First-principles data

In6Te2Se3S (No. 8) by LDA => calculated lowest direct band-gap energy E_dir 0.259 eV
SnSi6C7 (R3m), +3% uniaxial strain along [1-100], other dimensions held by PBE+D3 => calculated lowest direct band-gap energy E_dir 2.400 eV
ordered LaCl1.5Br1.5 (No. 174) by HSE06 => calculated lowest direct band-gap energy E_dir 5.044 eV
Ta2O5 (No. 59), -0.5% isotropic strain within the (100) plane by PBE => calculated lowest direct band-gap energy E_dir 2.875 eV; vs experiment: unstrained Ta2O5 (Amm2): band gap = 4.0 eV (powder, diffuse reflectance)
Ge2As2Te5 (No. 164), +1.6% biaxial strain parallel to (0001), zero out-of-plane strain by HSE06@PBE => calculated lowest direct band-gap energy E_dir 0.623 eV
Ti2PbBaO6 (No. 123) by PBE => calculated lowest direct band-gap energy E_dir 1.924 eV
AlGaSe3 (No. 31) by HSE06@PBE => calculated lowest direct band-gap energy E_dir 1.491 eV
AlAs (Pa-3) by B3LYP => calculated lowest direct band-gap energy E_dir 1.502 eV; vs experiment: AlAs (zincblende, F-43m): smallest direct gap = 3.03 eV (300 K, excitonic gap, high impurity content, photoluminescence)